Calculated properties

LuHOSe (010) in P2_1/m, No. 11, 3.9 Å thick film; AM05; calculated band gap: 2.79 eV
MgMoSe4 in P2/c, No. 13; PBEsol; calculated band gap: 0.00 eV
CoSI in C2/m, No. 12, nanosheet, 1L nanosheet; GW (G0W0@PBEsol); calculated band gap: 1.35 eV
WRh2Co, slab cut parallel to the (100) plane, thickness ≈ 8 Å, indexed as {0001} in the underlying hexagonal cell, Cu substituted for the outermost Co; HSE06; calculated band gap: 0.00 eV
TiPtAuCu (100) in I-4m2, No. 119, 9.7 Å thick film; MGGAC; calculated band gap: 0.00 eV
Sc2CrC2 (001) in C2/m, No. 12, 16.5 Å thick film; PBEsol; calculated band gap: 0.00 eV
ZrNbO4 (110) in I4_1md, No. 109, 4.8 Å thick film; HSE06 (remark: doubtful); calculated band gap: 1.31 eV
ordered ZnSiAs1.5P0.5 in C2, No. 5; GW (G0W0@HSE06); calculated band gap: 1.89 eV
RuPt4Pd in P4/mmm, No. 123; HSE12; calculated band gap: 0.00 eV
Sc5Ru4Au (110) in P4/mmm, No. 123, 9.1 Å thick film; HSE06; calculated band gap: 0.00 eV
LaAgSeSO8 in P3m1, No. 156; WC; calculated band gap: 2.42 eV
FeC6Sn2N6 in P-3, No. 147; rev-vdW-DF2+U; calculated band gap: 3.74 eV
Mg3Cd2BeS3Te3 in Cm, No. 8; HSE06; calculated band gap: 2.35 eV
Fe2Co3Si3 in Amm2, No. 38; LDA; calculated band gap: 0.00 eV
HfAuAl in P-6m2, (11-20) surface, 8.8 Å film; LDA+SOC; calculated band gap: 0.00 eV
CsAuF6 (11-20) in R-3, No. 148, 11.9 Å thick film; HSE06; calculated band gap: 4.61 eV
Ag2HgGeSeTe3 in Cm, No. 8; HSE06; calculated band gap: 0.42 eV
Y3Al (111) in Pm-3m, No. 221, 5.4 Å thick film; r²SCAN; calculated band gap: 0.00 eV
CaTi2In2Ga2 in Imm2, No. 44; HSE03; calculated band gap: 0.00 eV
SrTa2O6, (010) film, about 8 Å thick (on the ordered crystal's own axes), with Sb for the outermost Ta; optPBE-vdW; calculated band gap: 2.51 eV
GdCrO3 in Pnma, (100) surface, 11.0 Å film; HISS (remark: not the ground state); calculated band gap: 4.25 eV; vs experimental value: bulk GdCrO3 (Pnma): band gap 3.21 eV (powder, UV-Vis diffuse reflectance)
ordered W0.6Mo0.4S1.4Se0.6 in Cm, No. 8, nanosheet, 2-layer slab; HSE06+D3(BJ); calculated band gap: 1.44 eV
Rb2CaSn2Se4 (010) in C2/m, No. 12, 8.3 Å thick film; HSE06; calculated band gap: 1.80 eV
SrZn2AlSi in I4mm, (100) surface, 6.4 Å film; HSE12s; calculated band gap: 0.00 eV
RhPt2 (101) in I4_1/amd, No. 141, 7.6 Å thick film; HSE06; calculated band gap: 0.00 eV
Co2Pt2Ni5 in C2/m, No. 12; HISS; calculated band gap: 0.00 eV
Ag6Cu in Fmmm; BEEF-vdW; calculated band gap: 0.00 eV
Pd2AgSb, slab cut parallel to the (110) plane, thickness ≈ 9 Å, indices referred to the ordered cell; r²SCAN; calculated band gap: 0.00 eV
Ni3Al (100) in Pmmn, No. 59, 4.0 Å thick film; r²SCAN; calculated band gap: 0.00 eV; vs experimental value: bulk Ni3Al (Cu3Au type, Pm-3m): band gap 0 eV (a metal, no gap)
ScTi3 (001) in Cmcm, No. 63, 7.0 Å thick film; TM; calculated band gap: 0.00 eV
La3Bi7 in Cmmm; LDA; calculated band gap: 0.00 eV
ThP2S6 in P4_2/m, No. 84; HISS; calculated band gap: 3.90 eV